First-principles data

TiWSi4 in F222 / r2SCAN meta-GGA / volume per atom 13.7 Å³ per atom
rutile tin dioxide in P42/mnm / CHGNet 0.3.0 (machine-learned potential) / volume per atom 12.6 Å³ per atom; vs lab value: volume = 11.91 Å³/atom (diffraction)